| Crystal | Space group | System | Method | Remark | Result | experimental value |
|---|---|---|---|---|---|---|
| Al3Zr2C4 | P6_3/mmc | dilute-limit B incorporation | r2SCAN meta-GGA | - | solution energy of B on the C site 0.05 eV; enthalpy of solution of B substituting for C at the solubility limit 0.77 eV; volume change per B atom substituting for C 3.7 Å³ | - |
| Mo3Cs2O10 | C2/c | (110)-oriented surface | r2SCAN meta-GGA | - | surface energy σ 0.15 J/m2 | - |
| SrPo | Fm-3m | - | derived from a search for surface states (r2SCAN+rVV10) | - | semilocal Eg(surface)/Eg(bulk) 100 % | - |
| AlPd3La3 | Cmcm | - | r2SCAN meta-GGA | - | mass density 7.51 g cm⁻³; formation energy with respect to competing phases 32 meV/atom; cohesive energy Ec 4.76 eV/atom; DOS at the Fermi level 0.81 per eV per atom | - |
| Ba2MgF6 | I4/mmm | - | an estimate of Ce³⁺'s light (r2SCAN+U ΔSCF and a learned potential's force constants, scaled to measurement) | - | estimated Ce³⁺ 5d→4f emission energy 3.51 eV | - |
| Rh2CaP2 | I4/mmm | - | r2SCAN meta-GGA | - | crystal elongation from the Wulff construction 1; equilibrium morphology flatness 1.36; mean surface energy of the equilibrium morphology 0.90 J/m2; E_form (5 nm NP) -0.950 eV/atom; sphericity (Wulff construction) 0.92 | - |
| Ga2InN3 | Cmc2_1 | - | r2SCAN meta-GGA | - | magnetic moment 0.00 μ_B/atom | - |
| Ga3IrTi2 | P6_3/mmc | (0001)-oriented surface | the study of adsorption in HSE06+D4 (starting from r2SCAN's structures) | - | HSE06-D4 Ead of Cl -2.28 eV | - |
| Cu8Si | I4/mmm | (301)-oriented surface | r2SCAN meta-GGA | on (301), C next to Cu, O to Cu and Si | r2SCAN energy of CO2 fragments coadsorbed on neighboring sites -0.17 eV | - |
| In3YN4 | Cm | - | r2SCAN+rVV10 | - | mass density 6.31 g cm⁻³; formation energy with respect to competing phases 89 meV/atom; cohesive energy Ec 4.47 eV/atom | - |
| Cu2ThGe2 | C2/m | (40-1)-oriented surface | r2SCAN meta-GGA | - | work function Φ 3.79 eV | - |
| W2Ca2N5 | C2/m | - | r2SCAN meta-GGA | - | shear elastic modulus 53 GPa; E 141 GPa | - |
| SrZnO2 | Pnma | - | r2SCAN meta-GGA | - | splitting between the lowest and next conduction bands at the conduction band minimum 1.69 eV; smallest energy separation to the next band among states near the valence band maximum 0.00 eV; effective hole mass mh* along the direction of smallest mass 0.85 m_0; maximum eigenvalue of the hole effective-mass tensor 38.24 m_0; splitting between the spin-up and spin-down valence band maxima 0.00 eV; vertical energy spacing from the valence band edge to the next band below 0.00 eV | - |
| Al24Sr16SbO48Se3 | F-43m | - | r2SCAN meta-GGA | - | cell volume per atom 17.7 A^3/atom | - |
| skippenite (Bi2TeSe2) | R-3m | - | rev-vdW-DF2 | - | magnetic moment 0.00 μ_B/atom | - |
| Ga7AlP8 | F-43m | Pd on Al's site | r2SCAN, against HSE06's band edges | - | defect donor level below the conduction band edge 1.70 eV; acceptor ionisation energy (EA − EV) 0.82 eV; deepest defect transition level, from the nearer of the VBM and CBM 0.82 eV | - |
| weberite-type TaLa3O7 | - | Mg in an interstitial position | r2SCAN meta-GGA | for that concentration alone | interstitial magnesium binding energy -1.27 eV | - |
| Bi2InTe | P4/mmm | - | r2SCAN+rVV10 | - | bulk modulus K 50 GPa | - |
| Ti2SiC MAX phase | - | Mg in an interstitial position | r2SCAN meta-GGA | with the framework broken | interstitial magnesium binding energy -2.33 eV | - |
| perovskite IrSrO3 | Pnma | neutral vacant O site | r2SCAN meta-GGA | - | ΔM_tot per vacancy -0.02 Bohr magnetons | - |
| W2La2O9 | P-1 | (100)-oriented surface | band alignment in G0W0 (on r2SCAN's bands) | about 0.8 eV more on a face of like energy | G0W0 electron affinity of the most stable surface 2.76 eV | - |
| Sn16Mg15GeP32 | I-4 | - | r2SCANh | - | calculated band-gap energy (incl. SOC) 0.81 eV; mass density 3.46 g cm⁻³; formation energy with respect to competing phases 28 meV/atom | - |
| Ag2GeS3 | Cmc2_1 | - | HSE06 hybrid DFT | - | calculated band gap Eg 1.64 eV | band gap = 1.98 eV (optical absorption edge) |
| SnTi2O5 | Pmmn | - | r2SCAN meta-GGA | - | calculated band gap Eg 1.63 eV | - |